{"formula": "Ta4MoSb2", "sg": "I4/mmm", "xc": "r²SCAN", "volume [Å^3/atom]": 18.5}
{"formula": "Ca3AsBr3", "sg": "Pm-3m", "xc": "r²SCAN", "volume [Å^3/atom]": 29.6}
{"formula": "NiZr4S8", "sg": "P21/m", "xc": "r²SCAN", "volume [Å^3/atom]": 21.1}
{"formula": "K2BiF5", "sg": "Pnma", "xc": "r2SCAN+rVV10", "volume [Å^3/atom]": 16.2}
{"formula": "BiScO3", "sg": "Pnma", "measured": "BiScO3 (C2): volume = 13.73 Å³/atom (diffraction)", "xc": "r2SCANh", "volume [Å^3/atom]": 13.0}
{"formula": "Pb2FeReO6", "sg": "Imma", "xc": "r2SCAN+U", "volume [Å^3/atom]": 13.9}
{"formula": "Pb3La2Nd4O6", "sg": "I4/mmm", "xc": "r²SCAN", "volume [Å^3/atom]": 23.4}
{"formula": "Rb2FeCl4", "sg": "I4/mmm", "xc": "r2SCAN+U", "volume [Å^3/atom]": 28.9}
{"formula": "NaFeCl4", "sg": "P212121", "measured": "volume = 26.45 Å³/atom (diffraction)", "xc": "r2SCAN+U", "volume [Å^3/atom]": 26.3}
{"formula": "Fe3O3(BO3)", "sg": "P63/m", "measured": "Fe3O3(BO3) (Pnma): volume = 9.60 Å³/atom (diffraction)", "xc": "HSE06", "volume [Å^3/atom]": 10.4}
{"formula": "ThPd2Sn", "sg": "Fm-3m", "case": "without spin polarization", "xc": "r²SCAN", "volume [Å^3/atom]": 21.1}
{"formula": "Cs2MgSiS4", "sg": "C2", "xc": "PBE", "volume [Å^3/atom]": 33.2}
{"formula": "Li9Fe5O14", "sg": "C2", "xc": "r2SCAN+U", "volume [Å^3/atom]": 8.7}
{"formula": "CuMn2Ti2O6(OH)4", "sg": "P21/c", "xc": "PBE0", "volume [Å^3/atom]": 9.0}
{"formula": "KPbLuF6", "sg": "P31c", "xc": "PBE", "volume [Å^3/atom]": 14.5}
{"formula": "Ba2CuReO6", "sg": "I4mm", "xc": "r²SCAN", "volume [Å^3/atom]": 13.7}
{"formula": "NiWO4", "sg": "P21/c", "measured": "NiWO4 (P2/c): volume = 10.65 Å³/atom (diffraction)", "xc": "r2SCAN+U", "volume [Å^3/atom]": 10.9}
{"formula": "NbTc2Ge", "sg": "Fm-3m", "xc": "r²SCAN", "volume [Å^3/atom]": 14.9}
{"formula": "ScRhSi2", "sg": "Pnma", "measured": "volume = 15.06 Å³/atom (diffraction)", "xc": "r²SCAN", "volume [Å^3/atom]": 15.1}
{"formula": "MgGe(BO3)2", "sg": "P-31c", "xc": "r²SCAN", "volume [Å^3/atom]": 8.8}
{"formula": "RbTlPb2Se6", "sg": "P1", "xc": "r²SCAN", "volume [Å^3/atom]": 33.9}
{"formula": "MnGaAl", "sg": "P4/mmm", "xc": "r²SCAN", "volume [Å^3/atom]": 15.1}
{"formula": "Ti3C2O2", "sg": "P-3m1", "xc": "r2SCAN+rVV10", "volume [Å^3/atom]": 10.7}
{"formula": "SnSiN2", "sg": "Ima2", "xc": "r²SCAN", "volume [Å^3/atom]": 12.6}
{"formula": "BaHgO2", "sg": "R-3m", "measured": "BaHgO2 (P6322): volume = 20.59 Å³/atom (diffraction)", "xc": "HSEsol", "volume [Å^3/atom]": 23.1}
{"formula": "La2CSe", "sg": "R-3m", "xc": "PBE", "volume [Å^3/atom]": 24.8}
{"formula": "(PCl3)(P4O9)", "sg": "Cm", "xc": "r2SCAN+D4", "volume [Å^3/atom]": 18.6}
{"formula": "K2YGaTe4", "sg": "P-1", "xc": "r²SCAN", "volume [Å^3/atom]": 36.3}
{"formula": "CsFe2P2", "sg": "I4/mmm", "xc": "r2SCAN+rVV10", "volume [Å^3/atom]": 21.5}
{"formula": "HgCd2AsAt3", "sg": "Pmm2", "xc": "r2SCAN+rVV10", "volume [Å^3/atom]": 38.4}
{"formula": "LaN", "sg": "Pnma", "measured": "LaN (Fm-3m): volume = 18.30 Å³/atom (diffraction)", "xc": "r2SCAN+rVV10", "volume [Å^3/atom]": 18.5}
{"formula": "RbMgSb", "sg": "P4/nmm", "xc": "r2SCAN+rVV10", "volume [Å^3/atom]": 33.4}